DFT results

Task: estimate the Stillinger-Weber (force field) result for ordered Cd0.25Zn0.75Se0.125S0.625Te0.25 in No. 8.
Answer: volume 24 Å³ per atom

Task: estimate the r2SCAN result for RuCu4Al2 in No. 107.
Answer: volume 13 Å³ per atom

Q: What does PET-OMat-S (machine-learned potential) give for La3NPBi in No. 11?
A: The volume is 31 Å³ per atom.

Q: What does MACE-MPA-0+D3(BJ) (machine-learned potential) give for AgZnAsO4 in No. 82?
A: The volume is 15 Å³ per atom.

Task: estimate the r2SCAN result for Ir2RhAl4 in No. 10.
Answer: volume 15 Å³ per atom

Task: estimate the HSE12s result for HfZr5GaBi2 in No. 38.
Answer: volume 23 Å³ per atom

Q: What does PBEsol give for AmP in No. 225?
A: The volume is 22 Å³ per atom.
In experiments on it, the volume is 23.29 Å³/atom (diffraction).

Task: estimate the PET-OMat-S (machine-learned potential) result for KMgSbBr5Cl in No. 1.
Answer: volume 36 Å³ per atom

Q: What does GFN1-xTB (tight binding) give for ordered Zr0.25Ti0.75Se2 in No. 164 (remark: doubtful: it relaxed to a cell whose proportions differ from the given one's by over 8%)?
A: The volume is 20 Å³ per atom.

Task: estimate the r²SCAN+rVV10 result for CaMgGa2Al in I-4m2.
Answer: volume 21 Å³ per atom

Q: What does r2SCAN give for Ti4NiGe3 in No. 140 (remark: doubtful)?
A: The volume is 15 Å³ per atom.

Task: estimate the PBEsol+D3 result for ordered Cs2MgSn0.5Si0.5 in No. 38.
Answer: volume 42 Å³ per atom

Q: What does PBEsol give for Ag3Zn3In in No. 176?
A: The volume is 16 Å³ per atom.

Task: estimate the SevenNet-l3i5 (machine-learned potential) result for ordered In0.8Ga0.2As0.8Sb0.2 in No. 44.
Answer: volume 30 Å³ per atom

Q: What does rVV10 give for Mg2MnI6 in No. 162?
A: The volume is 34 Å³ per atom.

Q: What does MACE-MPA-0 (machine-learned potential) give for Ta8CoNi3Al12 in No. 166?
A: The volume is 15 Å³ per atom.

Task: estimate the r2SCAN result for ordered Sc0.5In0.5N in No. 26.
Answer: volume 15 Å³ per atom

Q: What does rev-vdW-DF2 give for Si3GeS4 in C2?
A: The volume is 24 Å³ per atom.

Task: estimate the PBEsol result for Co4PdPt5Ni2 in No. 1.
Answer: volume 13 Å³ per atom

Q: What does r2SCAN give for Ta2Nb5 in No. 139?
A: The volume is 18 Å³ per atom.

Task: estimate the r2SCAN result for Sc2Hf2Co3 in No. 166.
Answer: volume 17 Å³ per atom

Task: estimate the PET-OMAD-S (machine-learned potential) result for PdAg2 in I4/mmm.
Answer: volume 16 Å³ per atom

Q: What does PET-OMAD-S (machine-learned potential) give for Ta6NbWC4N4 in No. 42?
A: The volume is 11 Å³ per atom.

Q: What does PET-MAD-S 1.6+D3(BJ) (machine-learned potential) give for RhPoBr in No. 12?
A: The volume is 25 Å³ per atom.